Within DFT (r2SCAN), cubic ScGaO₃ (Pm-3m, cubic) (remark: without LO-TO splitting) is found to have a top optical phonon of 819 cm-1. Within MACE-MPA-0 (machine-learned potential), cubic AgNi₂In (F-43m, cubic) is found to have a lowest optical phonon at the zone centre (negative if imaginary) of 103.7 cm⁻¹. hexagonal titanium aluminide (P-6m2, hexagonal) was studied in DFT-PBEsol (remark: without LO-TO splitting), where its top optical phonon equals 343 cm-1. LiC (Immm) (-2.25% biaxial strain in the (100) plane) was studied in PET-OMAD-S (machine-learned potential), where its volume equals 10.9 Å³/atom. In experiments on unstrained LiC (Immm), the volume is 11.99 Å³/atom (diffraction). Within DFT (r2SCAN), trigonal ZrWC (P3m1, trigonal) is found to have an elastic constant C13 of 132.5 GPa, an elastic constant C33 of 449.8 GPa, an elastic constant C44 of 94.97 GPa, a Poisson's ratio (Hill average) of 0.304, a longitudinal speed of sound in a polycrystal of 5.796 km/s and a transverse speed of sound in a polycrystal of 3.075 km/s. rutile TiO2 (P42/mnm) (-0.75% biaxial strain in the (001) plane) was studied in GFN1-xTB (tight binding), where its volume equals 9.2 Å³/atom. When unstrained TiO2 (P42/mnm) is measured, the volume is 10.39 Å³/atom (300 K, diffraction). Within DFT (r2SCAN), wurtzite BeO (P63mc) (remark: without LO-TO splitting) is found to have a top optical phonon of 890 cm-1. Experimentally, it has a highest zone-centre phonon of 1097 cm⁻¹ (bromellite, Raman). Within WC, tetragonal vanadium dioxide (I4₁/amd, tetragonal) is found to have a density of states within about 0.2 eV of the Fermi level of 0.657 states/eV per atom, a spin polarisation near the Fermi level of 99.26 % and a largest spin moment on one atom of 1.065 μB. tetragonal IrMn (P4/mmm, tetragonal) (+2.4% (001) biaxial strain, out-of-plane dimension fixed) was studied in DFT (LDA), where its density of states within about 0.4 eV of the Fermi level equals 1.036 states/eV per atom, its largest spin moment on one atom equals 1.777 μB, its energy relative to the unstrained cell equals 28.23 meV/atom and its mean in-plane stress, positive in tension equals 14.48 GPa. A freestanding sheet of PdTaNbSe₆ (+1.2% in-plane biaxial strain) was studied in DFT (LDA), where its density of states within about 0.2 eV of the Fermi level equals 0.192 states/eV per atom, its energy relative to the unstrained cell equals 2.704 meV/atom and its mean in-plane stress, positive in tension equals 1.103 N/m. Within PBE+D3(BJ), trigonal ordered In₀.₇₅Ga₀.₂₅Se₀.₇₅S₀.₂₅ (P3m1, trigonal) is found to have a lattice constant a of 3.927 Å, a lattice constant c of 16.30 Å, a density of 5.210 g/cm³, a mean distance to the nearest neighbour of 2.586 Å, a shortest distance from In to its first shell of neighbours of 2.545 Å and a longest distance from In to its first shell of neighbours of 2.786 Å. B20 cobalt monosilicide was studied in DFT (r2SCAN), where its lattice constant a equals 4.383 Å, its density equals 6.864 g/cm³ and its mean distance to the nearest neighbour equals 2.294 Å. When CoSi (P213) is measured, a = 4.447 Å (FeSi type (B20), X-ray diffraction) and the density is 6.6 g/cm³ (cubic). Cd3Be3S5Se (P3m1) (+1% uniaxial strain along [0001]) was studied in PET-MAD-S 1.6 (machine-learned potential), where its energy relative to the unstrained cell equals 0.841 meV/atom and its uniaxial stress, positive in tension equals 1.364 GPa. Within DFT-PBEsol, pseudobrookite magnesium dititanate is found to have a volume of 11.4 Å³/atom. As measured, it has a volume of 11.37 Å³/atom (diffraction). tetragonal ordered Cd₀.₅Hg₀.₅Br₂ (P-4m2, tetragonal) was studied in PBE+D3(BJ), where its lattice constant a equals 4.174 Å, its lattice constant c equals 11.40 Å, its density equals 5.289 g/cm³, its mean distance to the nearest neighbour equals 2.649 Å, its shortest distance from Cd to its first shell of neighbours equals 2.632 Å and its longest distance from Cd to its first shell of neighbours equals 2.632 Å. Within DFT-PBEsol, phenacite-type germanium(IV) nitride (remark: doubtful) is found to have an energy of formation of -0.16 eV/atom. Experimentally, Ge3N4 (phase not stated) has a formation enthalpy of -67 kJ/mol (298 K). tetragonal calcium tungsten oxide (I4₁/a, tetragonal) (biaxial ε_∥ = -1%, (001) plane) was studied in DFT-PBE, where its energy relative to the unstrained cell equals 1.499 meV/atom and its mean in-plane stress, positive in tension equals -1.604 GPa. trigonal ordered WS₁.₅Se₀.₅ (P3m1, trigonal) (+1% (0001) biaxial strain, out-of-plane dimension fixed) was studied in PBE+D3(BJ) (remark: without LO-TO splitting), where its top optical phonon equals 425 cm-1. cubic sodium hexafluoroantimonate(V) (Fm-3m, cubic) (+1.6% axial strain along [110] at fixed cross-section) was studied in RPBE (remark: doubtful), where its hole mass (harmonic mean over directions) equals 5.460 m_e. Within DFT-PBE, body-centered cubic niobium metal is found to have a density of states at the Fermi level of 1.529 states/eV per atom and a mean Fermi velocity of 5.768 10⁵ m/s. Within DFT-PBEsol, tetragonal RuPdZnPb (P4mm, tetragonal) (biaxial ε_∥ = +1.6%, (001) plane) is found to have a strain normal to the (001) plane of -1.621 %. Within DFT-PBEsol, cubic Na₂YAgBr₆ (Fm-3m, cubic) is found to have an energy of formation of -1.43 eV/atom. Within DFT (LDA), trigonal Y₂Ge₂Te₅ (P-3m1, trigonal) is found to have a volume of 29.3 Å³/atom. tetragonal ordered SrZr₀.₅Ti₀.₅O₃ (P4/mmm, tetragonal) was studied in rigid-ion Morse (force field), where its volume equals 13.2 Å³/atom. Within DFT-PBE, tetragonal EuPd₂Ge₂ (P4/nmm, tetragonal) is found to have a largest spin moment on one atom of 6.488 μB. tetragonal TiTaAl₂ (P4/mmm, tetragonal) was studied in DFT (r2SCAN), where its density of states within about 0.2 eV of the Fermi level equals 0.553 states/eV per atom and its mean Fermi velocity equals 5.272 10⁵ m/s. Within DFT-PBE, rhombohedral Zr₂OsCo₃ (R-3m, rhombohedral) is found to have a density of states within about 0.2 eV of the Fermi level of 1.152 states/eV per atom, a spin polarisation near the Fermi level of -10.10 % and a largest spin moment on one atom of 0.380 μB. Cu2PbSnS5 (P3m1) (at 1 GPa) was studied in rev-vdW-DF2, where its volume equals 19.0 Å³/atom. Within revPBE+D3(BJ), monoclinic potassium nitrite (Cm, monoclinic) is found to have a computed band gap of 2.52 eV. tetragonal ordered Ga₀.₄Al₀.₆P (I-4m2, tetragonal) (P = 6 GPa) was studied in hybrid DFT (HSE06), where its computed band gap equals 2.16 eV. Within r2SCAN+rVV10, rhombohedral IrCo (R-3m, rhombohedral) (remark: not the ground state) is found to have a net moment of 1.32 μB/atom. trigonal TaSiC₂ (P3m1, trigonal) (+2.25% [11-20]/[1-100] shear strain) was studied in DFT-PBEsol, where its mean distance to the nearest neighbour equals 1.950 Å, its shortest distance from Ta to its first shell of neighbours equals 2.044 Å and its longest distance from Ta to its first shell of neighbours equals 2.161 Å.